| formula | symmetry | case | functional | remark | result | experiment |
|---|---|---|---|---|---|---|
| trigonal HgInTeI | P3m1, trigonal | (0001)-plane biaxial strain: +1.6%, cell clamped out of plane | optB88-vdW | - | computed direct band gap 0.546 eV | - |
| monoclinic Mn3Ni7 | C2/m, monoclinic | - | MACE-MPA-0 (machine-learned potential) | not the ground state | shear modulus (VRH average) 86.77 GPa; VRH Young's modulus 222.3 GPa; polycrystalline Poisson's ratio ν (Hill average) 0.281; isotropic aggregate VP 5.883 km s⁻¹; vt (polycrystal) 3.248 km s⁻¹; θD from elastic constants 475.7 K | - |
| half-Heusler ErNiSb | F-43m, cubic | (110)-plane biaxial strain: +2%, cell clamped out of plane | PBEsol+DMFT | 4f levels left out | computed Eg 0.00 eV | - |
| trigonal Cs3RbNa2BiAs | P3m1, trigonal | - | HSE06 | - | formation energy from the elements -0.38 eV/atom | - |
| Bi3S4 | R-3m | - | r2SCAN+rVV10 | - | formation energy from the elements -0.38 eV/atom | - |
| hexagonal ZrCoSn | P-62m, hexagonal | - | PET-OMat-S (machine-learned potential) | - | formation energy from the elements -0.48 eV/atom | - |
| orthorhombic ordered Mg0.25Cd0.75 | Pmmn, orthorhombic | - | r²SCAN | - | mass density 7.140 g/cc; ⟨dNN⟩ 3.067 angstrom; lattice parameter a 5.029 angstrom; length of lattice vector b 6.277 angstrom; c 5.328 angstrom; average of the 12 shortest interatomic distances from the Cd site 3.098 angstrom | - |
| Mg3Zn3Se2Te4 | P3m1 | - | GGA-PBEsol | without LO-TO splitting | highest Γ-point phonon frequency 313 1/cm | - |
| RuCoPbO6 | P312 | - | PET-OMat-S (machine-learned potential) | - | K0 75 GPa | - |
| Pb2Ge3 | R3m | - | r²SCAN | - | density of electronic states g(E) within roughly 0.2 eV on either side of the Fermi level 0.138 states/eV per atom | - |
| triclinic C8H14O4 | P1, triclinic | pressure: 1.5 GPa | SOGGA11 | doubtful | electron effective mass 7.87 m0 | - |
| orthorhombic MgScNO | Pbcm, orthorhombic | - | GGA-PBEsol | - | computed Eg 1.41 eV | - |
| tetragonal V7InN2 | P4/mmm, tetragonal | - | HSE06 | doubtful | density of electronic states g(E) within roughly 0.2 eV on either side of the Fermi level 0.440 states/eV per atom | - |
| Ti3HfC4 | Cmmm | -1% biaxial strain in the (001) plane | r²SCAN | - | density of electronic states g(E) within roughly 0.2 eV on either side of the Fermi level 0.129 states/eV per atom; elastic strain energy 4.036 meV/atom; average in-plane stress (σxx + σyy)/2 (tensile > 0) -5.899 GPa | - |
| monoclinic LaNiAl | C2/m, monoclinic | - | HSEsol | - | density of electronic states g(E) within roughly 0.2 eV on either side of the Fermi level 0.367 states/eV per atom | - |
| TaZn2 | Fd-3m | - | SevenNet-l3i5 (machine-learned potential) | - | shear modulus (VRH average) 54.71 GPa; VRH Young's modulus 145.7 GPa; C11 226.6 GPa; C12 102.7 GPa; C44 50.36 GPa; polycrystalline Poisson's ratio ν (Hill average) 0.331 | - |
| Ni5Si | Cmmm | spins ferromagnetic | GGA-PBEsol | - | computed Eg 0.00 eV | - |
| Hf5Bi4 | I4/m | - | r²SCAN | - | lattice parameter a 11.06 angstrom; c 3.851 angstrom; mass density 12.18 g/cc; ⟨dNN⟩ 3.005 angstrom; shortest center-to-vertex distance in the Hf coordination polyhedron 2.988 angstrom; maximum first-shell bond length around hafnium 3.851 angstrom | - |
| WCo4Rh4 | Cm | -1% biaxial strain in the (100) plane | GGA-PBEsol | - | average volume per atom 12.2 Å^3/atom | - |
| B1 indium nitride | - | - | GGA-PBEsol | - | average volume per atom 12.6 Å^3/atom | InN (P63mc): volume 15.39 Å³/atom (diffraction) |
| Ti3Se4 | C2/m | +3.6% shear strain between [010] and [001] | GGA-PBEsol | - | ⟨dNN⟩ 2.536 angstrom; shortest center-to-vertex distance in the Se coordination polyhedron 2.515 angstrom; maximum first-shell bond length around selenium 2.717 angstrom | - |
| C26H18N4Ni | Cmc21 | - | LDA | - | average volume per atom 8.5 Å^3/atom | volume 9.38 Å³/atom (150 K, diffraction) |
| tetragonal ordered Ga0.5Al0.5Se | I4/mcm, tetragonal | - | GGA-PBEsol | - | formation energy from the elements -0.58 eV/atom | - |
| monoclinic CaLa2TiP4 | P2/m, monoclinic | in the unit cell of CaY2TiP4 | GGA-PBEsol | - | density of electronic states g(E) within roughly 0.2 eV on either side of the Fermi level 0.235 states/eV per atom | - |
| tetragonal Cr8Co | I4/mmm, tetragonal | (001)-plane biaxial strain: +4.5%, cell clamped out of plane | r²SCAN | doubtful | magnetic moment 0.28 μ_B/atom | - |
| monoclinic PbSnMgTe3 | C2/c, monoclinic | ordering with C2 symmetry, 71% of pairs unlike | M11 | doubtful: a label or description may not fit the structure that was computed | threshold energy for strong absorption (10 per micrometer) 5.269 eV; reflectance (589 nm) 25.70 %; n(589 nm) 3.057; extinction coefficient at 589 nm 0.000; n(193 nm) 4.115; extinction coefficient at 193 nm 3.192 | - |
| hexagonal Hf4MgC2As | P-6m2, hexagonal | uniaxial strain ε = +0.8% along [0001] | r²SCAN | - | density of electronic states g(E) within roughly 0.2 eV on either side of the Fermi level 0.512 states/eV per atom; elastic strain energy 0.664 meV/atom; uniaxial normal stress (compression negative) 1.540 GPa | - |
| orthorhombic BaCa2Sn4 | Immm, orthorhombic | - | PBEsol+SOC | - | density of electronic states g(E) within roughly 0.2 eV on either side of the Fermi level 0.475 states/eV per atom | - |
| tetragonal Ti5CoZn4 | P4/mmm, tetragonal | - | GGA-PBEsol | without LO-TO splitting | highest Γ-point phonon frequency 294 1/cm | - |
| tetragonal BaTa4C6 | P4/mmm, tetragonal | uniaxial strain ε = +1% along [110] | r²SCAN | - | lattice parameter a 4.280 angstrom; c 9.109 angstrom; mass density 9.286 g/cc; ⟨dNN⟩ 2.186 angstrom; shortest center-to-vertex distance in the Ba coordination polyhedron 2.999 angstrom; maximum first-shell bond length around barium 3.226 angstrom | - |
| triclinic La2Y3PdPt | P-1, triclinic | under biaxial strain of +0.75% in the (001) plane | r²SCAN | - | density of electronic states g(E) within roughly 0.4 eV on either side of the Fermi level 1.136 states/eV per atom; elastic strain energy 0.813 meV/atom; average in-plane stress (σxx + σyy)/2 (tensile > 0) 0.567 GPa | - |
| TiRuAl2 | F-43m | +0.75% biaxial strain in the (111) plane | HSE06 | - | electron effective mass 0.41 m0 | - |